When a (100) slab of Mg3Ag3Zn2 intermetallic (Immm) (5.0 Å thick) is calculated with DFT-r2SCAN, the mean nearest-neighbour (NN) spacing is 2.732 Å, the separation of the film's two opposite outermost atomic planes is 3.461 Å and the shortest nearest-neighbor distance is 2.644 Å.
When a (11-20) slab of Pd2Cu7 intermetallic (P-31m) (6.8 Å thick) is calculated with DFT-r2SCAN, the surface formation energy is 1.7 J/m2.
We ran PBEsol0+SOC on ordered Sn0.125Ge0.75Si0.125 (I-4) and found that its computed largest spacing between adjacent energy levels near the Fermi level is 1.226 eV and its computed HOMO-LUMO energy gap ΔE_HL is 1.226 eV.
We ran DFT-PBEsol on the zirconium indium antimonide Zr6InSb (Pm-3) and found that its cell volume per atom is 22 Å³/atom.
We ran DFT (LDA) on CsKTeSe (P3m1) and found that its hole effective mass (harmonic mean over directions) is 1.353 m_0.
We ran r²SCAN-L on a neutral Co-on-Ir antisite defect in Ir2CoAl3 intermetallic (P4/mmm) (24-atom simulation cell, with respect to the elemental phases) (remark: doubtful: it includes the strain energy of another functional's geometry) and found that its formation energy is 0.9 eV.
When Co2Ni3Si10 (I4/mmm) is calculated with PET-OMat-S (machine-learned potential), the K_0 is 149 GPa.
We ran r²SCAN+SOC on the neutral Cu vacancy in PdCuAl2 intermetallic (P4/mmm) (32 atoms/cell) and found that its near-Fermi-level density of states (DOS, window half-width ≈ 0.4 eV) is 0.206 states/eV per atom.
We ran optB88-vdW on the (010) surface of Li2Ba2ZrS5 (C2/m) (4.0 Å film) (remark: doubtful: it includes the strain energy of another functional's geometry) and found that its surface formation energy is 0.6 J/m2.
We ran DFT-PBEsol on a (110) slab of VNi5 intermetallic (C2/m) (6.3 Å thick) and found that its near-Fermi-level density of states (DOS, window half-width ≈ 0.2 eV) is 1.147 states/eV per atom.
When the neutral O vacancy (4-fold site) in calcium bismuth zirconium oxide CaBi2ZrO6 (R3) (30-atom simulation cell, with respect to the elemental phases) is calculated with DFT-HSE06, the formation energy is 4.0 eV.
We ran r²SCAN+D3(BJ) on a 2D form of CuAsO2 (P-1) (3-layer stack) and found that its hole effective mass (harmonic mean over directions) is 0.901 m_0.
We ran PBEsol+SOC on W substituting for La in MgLa2GeO6 (R-3) (1 in 6) and found that its computed largest spacing between adjacent energy levels near the Fermi level is 2.266 eV and its computed HOMO-LUMO energy gap ΔE_HL is 0.990 eV.
We ran MACE-MPA-0+D3(BJ) (machine-learned potential) on rutile HfO2 (P42/mnm) and found that its cell volume per atom is 13 Å³/atom. Experimentally, HfO2 (P21/c) has a volume of 11.53 Å³/atom (diffraction).
We ran DFT-PBEsol on a (100) slab of Mg2Ag2In intermetallic (P4/mbm) (3.8 Å thick) (remark: doubtful) and found that its near-Fermi-level density of states (DOS, window half-width ≈ 0.2 eV) is 0.479 states/eV per atom.
We ran DFT (LDA) on Zn substituting for Mo in MoO3-II (P21/m) (25% Zn) and found that its net spin magnetisation per cell is 4 μB and its largest atomic spin magnetic moment is 1.592 μB.